{"compound": "Mn3P", "space_group": "Cmcm", "system": "(001) surface, 6.9 Å film", "method": "r²SCAN", "remark": "not the ground state", "calculated band-gap energy [eV]": 0.00, "experimental value": "bulk Mn3P (I-4): band gap 0 eV (a metal, no gap)"}
{"compound": "TaPtGe", "space_group": "P2_1/m, no. 11", "method": "optB86b-vdW", "calculated band-gap energy [eV]": 0.00}
{"compound": "SrYAuSe3", "system": "(010) film, about 8 Å thick (on the ordered crystal's own axes)", "method": "HSE", "calculated band-gap energy [eV]": 2.71}
{"compound": "Cd5S2Se2Te", "space_group": "Cm, no. 8", "system": "(010) surface plane, 4.3 Å film", "method": "HSE", "calculated band-gap energy [eV]": 2.89}
{"compound": "Y6PtZn5", "space_group": "Cmmm, no. 65", "system": "(010) surface plane, 14.9 Å film", "method": "HSE12s", "calculated band-gap energy [eV]": 0.00}
{"compound": "Sr2Pd3AuSnGe3", "space_group": "Cm, no. 8", "method": "GGA-PBEsol", "calculated band-gap energy [eV]": 0.00}
{"compound": "Li3BrI2", "space_group": "Imm2, no. 44", "system": "(100) surface plane, 10.9 Å film", "method": "HSE12s", "calculated band-gap energy [eV]": 5.48}
{"compound": "HoVO4 (holmium orthovanadate)", "space_group": "I4_1/a, no. 88", "system": "(001) surface plane, 11.1 Å film", "method": "HSE", "calculated band-gap energy [eV]": 4.25, "experimental value": "bulk HoVO4 (I41/amd): band gap 3.79 eV (optical absorption)"}